Simulation summary

YPd2Al3 (P6/mmm); r2SCAN; mean atomic volume 17.4 Å³/atom
SrBePaN3 (P21/m); r2SCAN; mean atomic volume 14.8 Å³/atom
AgSi23 (Pm-3n); r2SCAN; mean atomic volume 22.0 Å³/atom
Ni2TiSn (Cmcm); r2SCAN; mean atomic volume 14.3 Å³/atom [experiment: Ni2TiSn (Fm-3m): volume 14.11 Å³/atom (diffraction)]
SrNi2B2 (Cmcm); r2SCAN; mean atomic volume 15.0 Å³/atom
CaZnPb (P63mc); r2SCAN; mean atomic volume 24.8 Å³/atom
aluminum vanadate (AlVO4) (I-4); r2SCAN; mean atomic volume 20.4 Å³/atom
In3CrF6 (Fm-3m); r²SCAN+U; mean atomic volume 17.6 Å³/atom
Pt5Cu6Zn (Immm); r2SCAN; mean atomic volume 13.3 Å³/atom
Sc2RhCuIn4 (Amm2); r2SCAN; mean atomic volume 19.9 Å³/atom
AgSb3S5 (C2/m); r2SCAN; mean atomic volume 23.7 Å³/atom
SrMg2ZnSn (I4mm); r2SCAN; mean atomic volume 25.8 Å³/atom
Rb2Au2Se3 (C2/c); r²SCAN+rVV10; mean atomic volume 30.7 Å³/atom
Cs2MnTiSe4 (Fddd); r²SCAN+rVV10; mean atomic volume 33.9 Å³/atom
UCl4F (I4/m); r²SCAN+rVV10; mean atomic volume 27.4 Å³/atom
Ag3AuSe3 (P-1); r2SCAN; mean atomic volume 22.7 Å³/atom
Fe4Al3B2 (P4/mmm); r2SCAN; mean atomic volume 10.1 Å³/atom
lithium scandium bromide (Li3ScBr6) (C2); r²SCAN+rVV10; mean atomic volume 24.2 Å³/atom
SbNSe (P21/c); r²SCAN+rVV10; mean atomic volume 32.1 Å³/atom
(HCl)2(Cl2) (Cm); r²SCAN+rVV10; mean atomic volume 21.5 Å³/atom
Ta4AuSiC2 (P-6m2); r2SCAN; mean atomic volume 14.3 Å³/atom
Cs2PdI2Br2 (Pmm2); r²SCAN+rVV10; mean atomic volume 44.6 Å³/atom
Mg2RhAg (P4/mmm); r2SCAN; mean atomic volume 16.3 Å³/atom
Cs5U2S4ICl8 (Immm); r²SCAN+rVV10; mean atomic volume 33.6 Å³/atom
BaMg3GeN4 (Cm); r2SCAN; mean atomic volume 13.7 Å³/atom
MoPd12Sn3 (P4/mmm); r2SCAN; mean atomic volume 15.8 Å³/atom
KAsOF4 (P21/c); r2SCAN; mean atomic volume 14.2 Å³/atom [experiment: volume 14.38 Å³/atom (diffraction)]
CaSc3Al8 (R3m); r2SCAN; mean atomic volume 18.7 Å³/atom
MgTa3S6 (P6322); r2SCAN; mean atomic volume 18.8 Å³/atom
Ce2Ir4GeSi3 (P-4m2); r2SCAN; mean atomic volume 17.3 Å³/atom
Ba2LaIn2Sb4 (C2/m); r²SCAN+rVV10; mean atomic volume 34.8 Å³/atom
Zn5In2S8 (I-4m2); r2SCAN; mean atomic volume 21.6 Å³/atom